Calculated properties

Within PBE, HfMoN2 (P-6m2) is found to have an average DOS within approximately ±0.2 eV of the Fermi level of 0.279 states/eV per atom, an average v_F of 2.343 10⁵ m/s, a polycrystalline shear modulus in the Voigt-Reuss-Hill approximation of 181.5 GPa, a modulus of elasticity (Hill average) of 450.2 GPa, a c11 of 513.8 GPa and a c12 of 166.3 GPa. hexagonal ordered Ge0.5Si0.5C (P-6m2, hexagonal) (+1% strain along [0001], no Poisson relaxation) was studied in PBEsol+D3(BJ)-ATM, where its harmonic mean of the directional hole effective masses equals 0.499 m_e. rhombohedral Ag1 Ir8 La3 (R3m, rhombohedral) was studied in PET-MAD-S 1.6 (machine-learned potential), where its V/N equals 18.7 Å³ per atom. Within PBEsol, Lu3InN4 (C2/m) (C2/m order with 42% unlike pairs) is found to have a V/N of 13.0 Å³ per atom. trigonal Cr1 N3 Ti2 (P-3m1, trigonal) (cell parameters taken from Ti2MoN3) was studied in WC, where its average DOS within approximately ±0.2 eV of the Fermi level equals 0.508 states/eV per atom, its spin polarisation of the electronic states near the Fermi level equals 15.46 % and its maximum site-projected spin moment equals 2.220 μB. Within PBEsol, monoclinic ordered ZnS0.75Se0.25 (Pm, monoclinic) is found to have a theoretical E_gap of 1.76 eV. tetragonal Nb1 O6 Pb2 Ru1 (P4/mcc, tetragonal) was studied in r2SCAN (remark: doubtful: it includes the strain energy of another functional's geometry), where its relative energy E_rel (reference: I4/m ordering) equals 15.01 meV atom⁻¹. LaLi2 (P6/mmm) was studied in PBE (remark: without LO-TO splitting), where its highest-frequency Γ mode without LO–TO splitting equals 276 cm-1. Within LDA, trigonal ordered HfSSe0.5Te0.5 (P3m1, trigonal) is found to have an average DOS within approximately ±0.2 eV of the Fermi level of 0.351 states/eV per atom. monoclinic ordered Sn0.2Ge0.4Si0.4 (Cm, monoclinic) (ε_biax = -1% in the (100) plane) was studied in PBEsol, where its maximum first-shell bond length around germanium equals 2.617 angstrom and its out-of-plane strain ε_⊥ for the (100) orientation equals 0.571 %. Within PBE, cubic Hf1 Ni5 (F-43m, cubic) ([110] axis strained uniaxially by +1.5%) (remark: doubtful) is found to have a net magnetic moment μ of 0.08 μB/atom. Within PBE, monoclinic Ag1 Al8 Cu4 Ir3 (Cm, monoclinic) (ε_biax = +0.5% in the (100) plane) is found to have a maximum first-shell bond length around aluminum of 3.157 angstrom and an out-of-plane strain ε_⊥ for the (100) orientation of -0.386 %. orthorhombic Ca1 Cu1 Mg1 O3 (Imm2, orthorhombic) (P = 4 GPa) was studied in rSCAN, where its average DOS within approximately ±0.2 eV of the Fermi level equals 0.113 states/eV per atom. tetragonal O6 Sn1 Sr2 Ti1 (P4/mmm, tetragonal) (P = 4 GPa) was studied in r2SCAN, where its a-axis lattice constant equals 5.598 angstrom, its unit cell dimension c equals 3.973 angstrom, its D_calc equals 5.838 g/cm3, its mean nearest-neighbour (NN) spacing equals 2.122 angstrom, its minimum first-shell distance around Sn equals 1.987 angstrom and its maximum first-shell bond length around tin equals 2.026 angstrom. tetragonal GeS2 (germanium disulfide) (P42/nmc, tetragonal) was studied in LDA, where its K_0 equals 41 GPa. When GeS2 (amorphous) is measured, the bulk modulus is 13.5 GPa. Within PBEsol, monoclinic Ge1 Pd1 Pt1 Si1 (Pm, monoclinic) (ε_biax = -2% in the (001) plane) is found to have a V/N of 15.1 Å³ per atom. Within PBE, trigonal Ge2 Sb1 Sc1 Se5 (P3m1, trigonal) (remark: doubtful) is found to have an effective mass of electrons of 0.58 m_e. Within LDA, orthorhombic B4 Ge1 Zn1 (Pmmm, orthorhombic) is found to have an average DOS within approximately ±0.2 eV of the Fermi level of 0.205 states/eV per atom. Within PBEsol, In2AlSb3 (Imm2) (on the lattice of Ga2AlSb3) is found to have an effective mass of electrons of 0.29 m_e. zinc-blende GaP (F-43m) was studied in GFN1-xTB (tight binding) (remark: without LO-TO splitting), where its highest-frequency Γ mode without LO–TO splitting equals 300 cm-1. In the lab, it shows a highest zone-centre phonon of 365 cm⁻¹ (zincblende, quoted experimental phonon frequency). tetragonal Co2 Ni3 Si10 (I4/mmm, tetragonal) (ε_biax = -4.5% in the (001) plane) was studied in optB88-vdW, where its average DOS within approximately ±0.4 eV of the Fermi level equals 0.226 states/eV per atom. Cr2Al3Si (Fd-3m) was studied in PBE, where its V/N equals 14.3 Å³ per atom. MgZn3S4 (Pm) (Pm order with 42% unlike pairs) was studied in SevenNet-l3i5+D3(BJ) (machine-learned potential), where its V/N equals 20.2 Å³ per atom. HfZrO4 (Pc) (-0.5% biaxial strain in the (001) plane) was studied in HSE06@PBE, where its theoretical lowest direct bandgap equals 6.244 eV. Pb2ZrTiO6 (I4mm) (-0.8% biaxial strain in the (001) plane) was studied in PBEsol, where its harmonic mean of the directional hole effective masses equals 0.492 m_e, its ΔE vs. the undeformed cell equals 1.218 meV atom⁻¹ and its average in-plane stress (tensile positive) equals -1.728 GPa. cubic SrTiO3 (Pm-3m) (+1.5% biaxial strain in the (001) plane) was studied in PET-OMat-S (machine-learned potential), where its lowest zone-centre optic mode frequency (negative when imaginary) equals -206.0 cm-1. Within PBE, orthorhombic K1 O6 Sc1 Ti2 (Amm2, orthorhombic) (cell parameters taken from KScZr2O6) is found to have a harmonic mean of the directional hole effective masses of 1.857 m_e. Within GFN1-xTB (tight binding), tetragonal ordered Sn0.25Si0.75 (P-4m2, tetragonal) (cell parameters taken from GeSi3) is found to have a c11 of 154.5 GPa, a c12 of 80.44 GPa, a c13 of 99.71 GPa, a c33 of 141.4 GPa and a c44 of -16.50 GPa. Sn2Ti2SSe7 (P3m1) (+1.6% uniaxial strain along [11-20]) was studied in rev-vdW-DF2, where its a-axis lattice constant equals 3.697 angstrom, its unit cell dimension c equals 24.05 angstrom, its D_calc equals 5.306 g/cm3, its mean nearest-neighbour (NN) spacing equals 2.617 angstrom, its minimum first-shell distance around Sn equals 2.696 angstrom and its maximum first-shell bond length around tin equals 2.710 angstrom. Within PBEsol, monoclinic Ta1 W1 (P2/m, monoclinic) ([100] axis strained uniaxially by +1%) is found to have a V/N of 16.6 Å³ per atom. monoclinic Ca1 Cd2 Mg2 O6 Zn1 (Cm, monoclinic) was studied in PBEsol, where its formation enthalpy equals -1.92 eV per atom. tetragonal ordered ZnTe0.5Se0.5 (P-4m2, tetragonal) was studied in PET-MAD-S 1.6 (machine-learned potential), where its V/N equals 25.5 Å³ per atom.